* Cu<sub>3</sub>InSn<sub>4</sub>Sr<sub>2</sub> in P-4m2, Li substituting for Cu (5-fold site), 1 out of 12: r2SCAN meta-GGA D(E) averaged from about 0.4 eV below to about 0.4 eV above E<sub>F</sub> 0.316 states/eV per atom
* CoHfRuSc in F-43m: HSE06 hybrid DFT calculated band gap E<sub>g</sub> 0.0 eV
* Ag<sub>3</sub>F<sub>7</sub>Pt in Cm: HSE06 hybrid DFT calculated largest eigenvalue gap in the neighborhood of the Fermi level 2.776 eV, calculated occupied-unoccupied gap 2.776 eV
* MgSe<sub>4</sub>V<sub>2</sub> in C2/m: r2SCAN meta-GGA (remark: doubtful: it includes the strain energy of another functional's geometry) formation energy from the elements -1.0 eV per atom
* ordered Mg$_{0.8}$Zn$_{0.2}$S$_{0.2}$Te$_{0.6}$Se$_{0.2}$ in #1: SCAN0 lowest photon energy hν with α ≥ 10 μm⁻¹ 4.769 eV, optical reflectivity at a wavelength of 589 nm 14.53 %, refractive index at 589 nm 2.232, extinction coefficient κ (λ = 589 nm) 0.000, refractive index at 193 nm 3.150, extinction coefficient κ (λ = 193 nm) 1.701
* MnSb<sub>2</sub>Sr in P4/nmm: SCAN+rVV10 (remark: not the ground state) total magnetic moment per atom 1.0 μB/atom
* MgScNO in P4/mmm, Cd substituting for Sc, 1 in 8: r2SCAN meta-GGA length of lattice vector a 3.115 angstrom, c-axis lattice parameter 4.421 angstrom, average distance from the impurity site to the 6 nearest atoms 2.290 angstrom, lattice volume change on a per-atom basis 1.119 %
* Rb2CdSe2O6 in R-3m, Sb substituting for Se, 1 in 6: HSE06 hybrid DFT calculated largest eigenvalue gap in the neighborhood of the Fermi level 2.824 eV, calculated occupied-unoccupied gap 1.976 eV, net magnetic moment of the simulation cell (spin only) 1 μ_B, maximum spin magnetic moment on a single atom 0.177 μ_B; vs observed: undoped Rb2CdSe2O6 (R-3m): band gap 4.75 eV (powder, UV-vis diffuse reflectance)
* AsGa<sub>2</sub>In<sub>2</sub>P<sub>3</sub> (010) in Cm, 4.0 Å thick film: HISS calculated smallest direct gap 2.887 eV
* AgBr<sub>3</sub>Rb in I4/m, neutral Ag vacancy (site 2 of 2), 30-atom supercell: HSE06 hybrid DFT D(E) averaged from about 0.4 eV below to about 0.4 eV above E<sub>F</sub> 0.230 states/eV per atom
* CN<sub>2</sub>Nb<sub>2</sub>V in P3m1, S substituting for C (6-fold site), 1 out of 8: DFT (PBEsol) D(E) averaged from about 0.4 eV below to about 0.4 eV above E<sub>F</sub> 0.429 states/eV per atom
* LuO<sub>4</sub>V in C2/c, Bi substituting for vanadium, 1 out of 4: DFT (PBEsol) (remark: doubtful: it relaxed to a cell whose proportions differ from the given one's by over 8%) substitution energy 6.4 eV
* BaCu<sub>2</sub>Mg (11-20) in R-3m, 4.5 Å thick film: HSE06 hybrid DFT calculated band gap E<sub>g</sub> 0.0 eV
* BaCu<sub>2</sub>Sb<sub>2</sub>Se<sub>6</sub> in P-1: HSE06 hybrid DFT formation energy from the elements -0.6 eV per atom
* Dy-Ni-In compound DyNiIn$_{2}$ in Cmcm: MACE-MPA-0 (machine-learned potential) volume per atom 21 Å3/atom
* BiMg<sub>4</sub>Pd (001) in C2/c, 7.9 Å thick film: PET-OMat-S (machine-learned potential) surface energy 0.7 J m-2
* BaIn<sub>6</sub>Zn in P4/mmm, neutral In vacancy (next to 5 In), 32-atom supercell: r2SCAN meta-GGA average outward movement of the atoms coordinating the defect site -0.377 angstrom, maximum host-atom displacement 0.597 angstrom
* AuMg<sub>2</sub>Pd<sub>9</sub> in P4/mmm, neutral Mg antisite on the Pd site (site 1 of 4), supercell size: 24 atoms, reference: pure elements: DFT (PBEsol) defect formation energy -1.6 eV
* HfPbSe<sub>4</sub>Tl<sub>2</sub> in C2/c, neutral Hf vacancy, supercell size: 32 atoms, reference: pure elements: SevenNet-l3i5 (machine-learned potential) defect formation energy 5.4 eV
* CN<sub>2</sub>O<sub>3</sub>Ti<sub>6</sub> (100) in C2/m, 6.4 Å thick film: HSE06 hybrid DFT D(E) averaged from about 0.2 eV below to about 0.2 eV above E<sub>F</sub> 0.359 states/eV per atom
* Ga<sub>2</sub>LaSr (010) in P2<sub>1</sub>/m, 10.8 Å thick film: HSE06 hybrid DFT D(E) averaged from about 0.2 eV below to about 0.2 eV above E<sub>F</sub> 0.642 states/eV per atom
* Y6AsSe5 in C2/m, Cl substituting for Se (site 2 of 3), 1 in 15: DFT (PBEsol) substitution energy 1.1 eV
* BaO<sub>3</sub>Ti (001) in C2/m, 18.1 Å thick film: r2SCAN meta-GGA electron affinity 2.8 eV; vs observed: BaO3Ti (phase not stated): electron affinity 3.82 eV (conduction band minimum relative to vacuum)
* Ba<sub>3</sub>Ge<sub>2</sub>Mg (010) in Ibam, 7.7 Å thick film: HSE06 hybrid DFT mean nearest-neighbour (NN) spacing 3.081 angstrom, height difference between the highest and lowest nuclei in the film 5.344 angstrom, minimum distance between any two atoms 2.900 angstrom
* O<sub>8</sub>P<sub>2</sub>ScV in C2/m: HSE06 hybrid DFT calculated band gap E<sub>g</sub> 3.4 eV
* KLi2LuSb2 in C2/m, No. 12: M06-SX calculated band gap E<sub>g</sub> 1.0 eV
* Na<sub>2</sub>O<sub>6</sub>TeZr in R-3, In substituting for Zr, 1 out of 4: r2SCAN meta-GGA net magnetic moment of the simulation cell (spin only) 0.996 μ_B, maximum spin magnetic moment on a single atom 0.072 μ_B
* InTi<sub>3</sub> in Pm-3m, neutral Ti vacancy, In-rich environment, 32 atoms per supercell: DFT (PBEsol) defect formation energy 1.7 eV
* Al<sub>5</sub>Sc<sub>6</sub>Zn in Cmmm: DFT (PBEsol) volume per atom 19 Å3/atom
* ZnSeF in C2, (100) surface, 10.2 Å film: r2SCAN meta-GGA ionization potential 6.0 eV
* ZrMo2O8 in P-3m1, Zn substituting for Mo, 16.7% Zn: DFT-LDA net magnetic moment of the simulation cell (spin only) 4 μ_B, maximum spin magnetic moment on a single atom 1.696 μ_B
* antifluorite CMg<sub>2</sub> (111), 12.5 Å thick film: HSE12s calculated band gap E<sub>g</sub> 1.3 eV